Computed values

## γ-silicon nitride (space group Fd-3m)
HISS results
calculated VBM–CBM gap: 5.54 eV
experimental value: band gap = 4.8 eV (cubic spinel, powder, soft X-ray absorption and emission spectroscopy)

## CdHgSTe (space group R3m)
MACE-MPA-0 (machine-learned potential) results
softest optical mode frequency at q = 0 (negative if unstable): 21.06 cm⁻¹

## SnCd3 (space group P4/mmm), on the lattice of In3Sn
GGA-PBEsol results
average nearest-neighbor distance ⟨dNN⟩: 3.313 Å
Cd-site bond length averaged over the 12 nearest neighbours: 3.316 Å

## Al2Ba2O5 (space group C2/m)
r2SCAN+D3(BJ) results
volume: 14.0 Å³/atom

## Ga4Pt2MgSr (space group Amm2)
GGA-PBEsol results
softest optical mode frequency at q = 0 (negative if unstable): 59.92 cm⁻¹
electron-phonon coupling constant λ: 0.438
electron mean free path at 300 K: 7.525 nm

## Ag2RuSc3 (space group P4/mmm)
HSE06 hybrid DFT results
softest optical mode frequency at q = 0 (negative if unstable): 77.28 cm⁻¹

## AlAgAu2 (space group P4/mmm)
GGA-PBEsol results
remark: doubtful
Fermi velocity averaged over the Fermi surface: 9.778 10⁵ m/s

## Cd4SeTe3 (space group R-3m)
r2SCAN meta-GGA results
volume: 26.8 Å³/atom

## Cu3PTe4 (space group P-43m)
optB86b-vdW results
average DOS within approximately ±0.2 eV of the Fermi level: 0.422 states/eV per atom

## K2CdThS4 (space group P2/m)
PET-MAD-S 1.6+D3(BJ) (machine-learned potential) results
Debye temperature derived from elastic moduli: 264.0 K

## Pd3Pt6ScY2 (space group C2/m)
r2SCAN meta-GGA results
average DOS within approximately ±0.4 eV of the Fermi level: 0.647 states/eV per atom
max. Γ phonon freq. (computed cell): 217.9 cm⁻¹
enthalpy of mixing ΔH_mix from the P4/mmm end members YPt2Pd and ScPt2Pd: 9.571 meV/atom

## NbSiAs (space group P4/nmm), -2% biaxial strain in the (110) plane
GGA-PBEsol results
resistivity ρ at 300 K: 33.8 micro-ohm cm
experimental value: unstrained NbSiAs (P4/nmm): resistivity = 410 μΩ cm (300 K)